Computed values

LaYAl2O6 (space group I-42m) by PBE → cell length a 5.317 Å, unit cell dimension c 7.601 Å, density 5.838 g/cm³, mean nearest-neighbour (NN) spacing 2.012 Å, minimum first-shell distance around Y 2.350 Å, distance from Y to its farthest first-shell neighbor 2.350 Å
Mn2CuAl (space group Pmmm) by PBEsol → cell length a 2.679 Å, unit-cell parameter b 3.547 Å, unit cell dimension c 5.215 Å, density 6.715 g/cm³, mean nearest-neighbour (NN) spacing 2.565 Å, minimum first-shell distance around Cu 2.563 Å
LiLa2FeO6 (space group R-3), (0001) plane strained biaxially by -2.4% by r²SCAN → cell length a 5.320 Å, unit cell dimension c 13.29 Å, density 6.678 g/cm³, mean nearest-neighbour (NN) spacing 1.974 Å, minimum first-shell distance around O 1.832 Å, distance from O to its farthest first-shell neighbor 1.973 Å
AuInS2 (space group P3m1) by PBEsol → cell length a 4.105 Å, unit cell dimension c 6.643 Å, density 6.439 g/cm³, mean nearest-neighbour (NN) spacing 2.455 Å
HfTaNbN3 (space group Imm2), pressurized to 8 GPa by PBEsol → cell length a 3.082 Å, unit-cell parameter b 4.367 Å, unit cell dimension c 9.400 Å, density 12.98 g/cm³, mean nearest-neighbour (NN) spacing 2.168 Å, minimum first-shell distance around Hf 2.156 Å
Au3Ag2In2Sn2 (space group Imm2) by PBE → cell length a 4.591 Å, unit-cell parameter b 4.685 Å, unit cell dimension c 19.85 Å, density 9.907 g/cm³, mean nearest-neighbour (NN) spacing 2.823 Å, minimum first-shell distance around Au 2.814 Å
WVS4 (space group P-6m2), +1% uniaxial strain parallel to [1-100] by PBE+D3(BJ) → cell length a 3.168 Å, unit cell dimension c 11.84 Å, density 5.895 g/cm³, mean nearest-neighbour (NN) spacing 2.374 Å, minimum first-shell distance around S 2.343 Å, distance from S to its farthest first-shell neighbor 2.412 Å
CaFe4O7 (space group C2/c) by PBE+U → cell length a 14.19 Å, unit-cell parameter b 9.674 Å, unit cell dimension c 5.539 Å, β (conventional cell) 111.3 °
Sn2Si5C2Ge5 (space group R3m), -1% uniaxial strain parallel to [0001] by PBE → cell length a 3.854 Å, unit cell dimension c 66.20 Å, density 4.474 g/cm³, mean nearest-neighbour (NN) spacing 2.273 Å, minimum first-shell distance around Si 1.903 Å, distance from Si to its farthest first-shell neighbor 2.405 Å
Nb3V3Sn2 (space group R32), (0001) plane strained biaxially by +0.8% by LDA → cell length a 7.285 Å, unit cell dimension c 8.493 Å, density 8.537 g/cm³, mean nearest-neighbour (NN) spacing 2.604 Å, minimum first-shell distance around Nb 2.538 Å, distance from Nb to its farthest first-shell neighbor 3.181 Å
GeSi7 (space group R3) by PBEsol → cell length a 9.392 Å, unit cell dimension c 5.741 Å, density 3.058 g/cm³, mean nearest-neighbour (NN) spacing 2.350 Å, minimum first-shell distance around Si 2.337 Å, distance from Si to its farthest first-shell neighbor 2.419 Å
SrMn2As2 (space group P-3m1) by PBEsol (remark: not the ground state) → cell length a 3.948 Å, unit cell dimension c 7.269 Å, density 5.879 g/cm³, mean nearest-neighbour (NN) spacing 2.505 Å
TaNb2B2 (space group P4/mbm), (001) plane strained biaxially by +1.5% by r²SCAN → cell length a 6.288 Å, unit cell dimension c 3.275 Å, density 9.962 g/cm³, mean nearest-neighbour (NN) spacing 2.257 Å, minimum first-shell distance around Ta 2.563 Å, distance from Ta to its farthest first-shell neighbor 2.835 Å
titanium monosilicide (space group Cmmm), -3% uniaxial strain parallel to [001] by PBEsol → cell length a 3.670 Å, unit-cell parameter b 4.148 Å, unit cell dimension c 3.673 Å, density 4.512 g/cm³, mean nearest-neighbour (NN) spacing 2.596 Å, minimum first-shell distance around Ti 2.596 Å; vs experiment: unstrained TiSi (orthorhombic, Pnma): density 4.32 g/cm³ (theoretical density)
LaBiS2Cl2 (space group R3m), pressurized to 6 GPa by PBE → cell length a 4.677 Å, unit cell dimension c 23.52 Å, density 5.398 g/cm³, mean nearest-neighbour (NN) spacing 2.785 Å, Bi-site bond length averaged over the 8 nearest neighbours 2.913 Å
CdZnSe2 (space group R3m), +2% biaxial strain in the (0001) plane by LDA → cell length a 4.171 Å, unit cell dimension c 19.93 Å, density 5.571 g/cm³, mean nearest-neighbour (NN) spacing 2.479 Å, minimum first-shell distance around Cd 2.589 Å, distance from Cd to its farthest first-shell neighbor 2.605 Å
ScRuGe (space group P-62m) by r²SCAN → cell length a 6.964 Å, unit cell dimension c 3.462 Å, density 7.492 g/cm³, mean nearest-neighbour (NN) spacing 2.599 Å, minimum first-shell distance around Sc 2.742 Å, distance from Sc to its farthest first-shell neighbor 2.993 Å; vs experiment: a = 6.948 Å (Guinier powder X-ray diffraction)
ZrFe6Ge6 (space group P6/mmm), FM state by PBE → cell length a 5.064 Å, unit cell dimension c 8.099 Å, density 7.960 g/cm³, mean nearest-neighbour (NN) spacing 2.525 Å; vs experiment: ZrFe6Ge6 (P6/mmm): a = 5.041, c = 8.027 Å (2 K, powder neutron diffraction)
Zn2SSe (space group P3m1), (0001) plane strained biaxially by -3% by PBEsol → cell length a 3.768 Å, unit cell dimension c 25.96 Å, density 5.030 g/cm³, mean nearest-neighbour (NN) spacing 2.331 Å, minimum first-shell distance around S 2.301 Å, distance from S to its farthest first-shell neighbor 2.320 Å
V3Mn3GeSi2 (space group Ima2) by PBE → cell length a 6.812 Å, unit-cell parameter b 10.70 Å, unit cell dimension c 6.270 Å
MgMn2F10 (space group C2) by PBE+U → cell length a 8.465 Å, unit-cell parameter b 6.192 Å, unit cell dimension c 7.379 Å, β (conventional cell) 116.0 °
V2NbMoO8 (space group Cmmm), (100) plane strained biaxially by +2% by PBE → cell length a 6.589 Å, unit-cell parameter b 6.898 Å, density 5.154 g/cm³, mean nearest-neighbour (NN) spacing 1.996 Å, out-of-plane strain normal to (100) -0.637 %
CdSSe4 (space group Pmn2_1), +0.8% uniaxial strain parallel to [100] by r2SCAN+D3(BJ) → cell length a 7.695 Å, unit-cell parameter b 7.156 Å, unit cell dimension c 6.961 Å, density 3.989 g/cm³, mean nearest-neighbour (NN) spacing 2.349 Å, minimum first-shell distance around Se 2.136 Å
PrMnB4 (space group Pbam) by PBE → cell length a 6.046 Å, unit-cell parameter b 11.71 Å, unit cell dimension c 3.529 Å